DFT results

With DFT-PBE, we obtain for CePt<sub>2</sub>Si<sub>2</sub> (P4/nmm) a near-Fermi-level density of states (DOS, window half-width ≈ 0.2 eV) of 1.082 states/eV per atom. Calculations on NbRu<sub>2</sub>Al (Fm-3m) (under 4.5 GPa pressure) with DFT-PBEsol yield a near-Fermi-level density of states (DOS, window half-width ≈ 0.2 eV) of 0.083 states/eV per atom, an isotropically averaged Drude plasma energy of 1.673 eV and a (ρλ)_avg over directions of 77.96 10⁻¹⁶ Ω m². Calculations on hcp elemental ruthenium ((0001) biaxial strain, ε<sub>∥</sub> = +2.25%, ε<sub>⊥</sub> = 0) with DFT-PBEsol yield a near-Fermi-level density of states (DOS, window half-width ≈ 0.2 eV) of 0.814 states/eV per atom, a mean magnitude of the group velocity on the Fermi surface of 6.606 10⁵ m/s, a strain energy of 29.89 meV per atom and a mean biaxial stress (tension positive) of 16.07 GPa. Calculations on CrFe<sub>4</sub> (C2/m) (uniaxial strain ∥ [001]: +3.6%) with DFT (LDA) yield a near-Fermi-level density of states (DOS, window half-width ≈ 0.2 eV) of 0.920 states/eV per atom, a spin polarisation of the electronic states near the Fermi level of 22.08 % and a largest local spin magnetic moment μ<sub>spin</sub> of 2.139 μB. Measurements on NiMnSb (F-43m) find an ordered moment of 3.79 μB (for Mn, at 15 K, by polarised neutron scattering). Calculations on C1b NiMnSb with DFT-PBE yield a near-Fermi-level density of states (DOS, window half-width ≈ 0.2 eV) of 0.247 states/eV per atom, a mean magnitude of the group velocity on the Fermi surface of 8.035 10⁵ m/s, a spin polarisation of the electronic states near the Fermi level of 96.44 %, a largest local spin magnetic moment μ<sub>spin</sub> of 3.592 μB, a Voigt–Reuss–Hill shear modulus of 48.98 GPa and an aggregate Young's modulus Y (VRH) of 127.0 GPa. With MS2, we obtain for GaB<sub>2</sub>AsSb<sub>2</sub> (P3m1) a near-Fermi-level density of states (DOS, window half-width ≈ 0.2 eV) of 0.159 states/eV per atom. With DFT (r2SCAN), we obtain for lithium nickel dioxide (C2/m) (remark: doubtful) a near-Fermi-level density of states (DOS, window half-width ≈ 0.2 eV) of 0.114 states/eV per atom and a spin polarisation of the electronic states near the Fermi level of 100 %. With DFT-PBEsol, we obtain for NbAg (Cmme) (on the lattice of WAg) a near-Fermi-level density of states (DOS, window half-width ≈ 0.2 eV) of 0.658 states/eV per atom, a mean magnitude of the group velocity on the Fermi surface of 5.321 10⁵ m/s, an isotropically averaged Drude plasma energy of 6.286 eV and a (ρλ)_avg over directions of 8.301 10⁻¹⁶ Ω m². Calculations on WRuCuAl (Pmmm) (under 5 GPa pressure) with DFT-PBEsol yield a near-Fermi-level density of states (DOS, window half-width ≈ 0.2 eV) of 0.468 states/eV per atom and a mean magnitude of the group velocity on the Fermi surface of 5.161 10⁵ m/s. Calculations on Fe<sub>2</sub>Co<sub>2</sub>N (P4/mmm) with LAK yield a near-Fermi-level density of states (DOS, window half-width ≈ 0.2 eV) of 0.485 states/eV per atom, a spin polarisation of the electronic states near the Fermi level of -79.55 % and a largest local spin magnetic moment μ<sub>spin</sub> of 2.905 μB. With SCAN, we obtain for C15 CaAl2 (Fd-3m) a near-Fermi-level density of states (DOS, window half-width ≈ 0.2 eV) of 0.425 states/eV per atom. Calculations on Fe<sub>3</sub>PtB<sub>4</sub> (Imm2) (constrained to the Fe<sub>3</sub>NiB<sub>4</sub> lattice) with DFT-PBE yield a near-Fermi-level density of states (DOS, window half-width ≈ 0.2 eV) of 0.503 states/eV per atom, a spin polarisation of the electronic states near the Fermi level of -56.40 % and a largest local spin magnetic moment μ<sub>spin</sub> of 1.247 μB.